rev-vdW-DF2 gives CuAlSe$_2$ (copper aluminum diselenide) (space group Amm2, #38) (-1% biaxial strain in the (001) plane) an a-axis lattice constant of 3.519 Å, a cell length b of 3.495 Å, a c-axis lattice parameter of 13.05 Å, a ρ of 5.141 g/cm^3, a mean distance to the closest neighbouring atom of 2.489 Å and a minimum first-shell distance around Al of 2.422 Å. Experiment gives unstrained CuAlSe2 (chalcopyrite, I-42d) a density of 4.7 g/cm³.
MACE-MPA-0 (machine-learned potential) gives LaTiO$_2$S (space group P4/mmm, #123) an arithmetic mean of the Voigt and Reuss shear moduli of 53.09 GPa, an E$_{VRH}$ of 142.5 GPa, a single-crystal elastic constant C11 of 262.2 GPa, a single-crystal elastic constant C12 of 160.3 GPa, a single-crystal elastic constant C13 of 76.82 GPa and a single-crystal elastic constant C33 of 225.1 GPa.
HSE06@PBE predicts that Cd$_3$MgSe$_3$Te (space group P3m1, #156) (+1% uniaxial strain along [11-20]) has a calculated E$_{gap}$ of 1.42 eV.
DFT-PBE gives GaAlO$_3$ (space group R-3, #148) an average volume per atom of 9.4 Å3/atom.
DFT-PBE predicts that IrNiGeSi (space group Pm) (-2.25% biaxial strain in the (001) plane) has an average volume per atom of 14.0 Å3/atom.
DFT-PBE gives monoclinic zirconia (space group P2$_1$/c, #14) (-1% uniaxial strain along [010]) (remark: doubtful: it includes the strain energy of another functional's geometry) a strain energy E$_s$ of 1.547 meV/atom.
DFT-HSE06 predicts that OsRuAs$_4$ (space group P2/m, #10) (remark: doubtful: the step to a band edge, which was taken from another method's bands, may not hold here) has a calculated E$_{gap}$ of 1.20 eV.
SevenNet-l3i5 (machine-learned potential) predicts that BaPbSn$_2$O$_6$ (space group Amm2, #38) (+3% biaxial strain in the (001) plane) has an average volume per atom of 15.1 Å3/atom.
PBE+U gives Gd$_2$Co$_2$Ni$_7$Sn (space group Cmmm, #65) a magnetic moment per atom of 0.87 μB per atom.
PW91 predicts that Eu$_3$FeO (space group Pm-3m, #221) has a maximum local spin moment of 7.286 μB.
DFT-PBE predicts that Sr$_3$NbRu$_2$O$_9$ (space group Cmmm, #65) (+2% biaxial strain in the (001) plane) has an average volume per atom of 13.1 Å3/atom.
DFT-PBE gives Mg$_6$SSe$_4$Te (space group P3m1, #156) a Debye temperature from elastic constants of 245.1 K.
GW (G₀W₀@PBE) gives chalcopyrite magnesium silicon phosphide a calculated E$_{gap}$ of 1.94 eV. Experiment gives it a band gap of 2.03 eV (chalcopyrite).
DFT-PBEsol gives MnWC$_2$ (space group Amm2, #38) a ΔH$_f$ of 0.57 eV per atom.
DFT-PBEsol gives ordered Mg$_{0.25}$Zn$_{0.75}$S (space group P3m1, #156) a calculated E$_g$^dir of 2.256 eV. In the lab, Mg0.25Zn0.75S (alloy, P63mc) shows a band gap of 3.95 eV (film, 300 K, optical transmission).
DFT-PBEsol gives AgBiS$_2$ (silver bismuth sulfide) (space group Amm2, #38) an average volume per atom of 21.9 Å3/atom. Experimentally, AgBiS2 (P-3m1) has a volume of 22.79 Å³/atom (diffraction).
DFT-PBEsol gives ordered Ge$_{0.2}$Si$_{0.8}$C (space group P3m1, #156) (-0.5% biaxial strain in the (0001) plane) a hole effective mass (harmonic mean over directions) of 0.559 mₑ, a strain energy E$_s$ of 0.917 meV/atom and a mean in-plane stress σ$_∥$ (positive = tensile) of -2.813 GPa.
DFT-r2SCAN predicts that GeSi3 (space group P2/m) (-1.6% biaxial strain in the (100) plane) has an a-axis lattice constant of 6.751 Å, a cell length b of 3.827 Å, a c-axis lattice parameter of 6.617 Å, a ρ of 3.224 g/cm^3, a mean distance to the closest neighbouring atom of 2.345 Å and a minimum first-shell distance around Si of 2.337 Å.
vdW-DF-cx predicts that wurtzite BeTe (space group P63mc) (+1.5% biaxial strain in the (0001) plane) has an average volume per atom of 22.8 Å3/atom.
DFT-r2SCAN predicts that ordered CoGe$_{0.4}$Si$_{0.6}$ (space group C2/m, #12) (+1.5% biaxial strain in the (001) plane) has a DOS near E$_F$ (about ±0.2 eV) of 0.313 states/eV per atom, a spin polarization near the Fermi level of 1.94 % and a maximum local spin moment of 0.950 μB.
DFT-r2SCAN predicts that CoCuBC (space group Amm2) has a calculated E$_{gap}$ of 0.00 eV.
DFT-PBE predicts that WMo$_2$N$_3$ (space group C2/m, #12) (C2/m order with 33% unlike pairs) has an average volume per atom of 10.1 Å3/atom.
WC predicts that GeO$_2$ (germanium dioxide) (space group P2$_1$3, #198) has a calculated E$_{gap}$ of 3.24 eV. In the lab, GeO2 (amorphous) shows an optical gap of 5.63 eV.
LDA+U gives cubic lead titanate (started as Pmmm) an average volume per atom of 11.9 Å3/atom. In the lab, PbTiO3 (P4mm) shows a volume of 12.67 Å³/atom (158 K, diffraction).
DFT (LDA) gives AuO2 (space group I41/amd) a ΔH$_f$ of 0.13 eV per atom.
DFT-PBEsol predicts that MgLa$_2$O$_4$ (space group I4/mmm, #139) (+1.6% biaxial strain in the (001) plane, other dimensions held) has an electron band mass of 0.56 mₑ.
DFT-PBE gives InHF$_2$ (space group P4/mmm, #123) an average volume per atom of 16.7 Å3/atom.
GFN1-xTB (tight binding) gives SnSi$_6$C$_3$ (space group Cm, #8) (+1.8% shear strain between [100] and [010]) a DOS near E$_F$ (about ±0.2 eV) of 0.246 states/eV per atom.
vdW-DF-cx predicts that YNi2B2C (space group I4/mmm) has an average volume per atom of 10.7 Å3/atom.
PW91 predicts that Cs$_2$LiAsI$_6$ (space group P4/mmm, #123) (+3% biaxial strain in the (001) plane) has a DOS near E$_F$ (about ±0.2 eV) of 0.380 states/eV per atom.
DFT-PBEsol gives GeSiCSn (space group Pmn2$_1$, #31) (+2% uniaxial strain along [001], other dimensions held) a mean distance to the closest neighbouring atom of 2.091 Å, a minimum first-shell distance around C of 1.887 Å and a first-shell C bond distance (max.) of 1.887 Å.
RPBE gives a two-dimensional crystal of GeSb$_2$SeTe$_3$ (remark: doubtful) an electron affinity of 3.83 eV.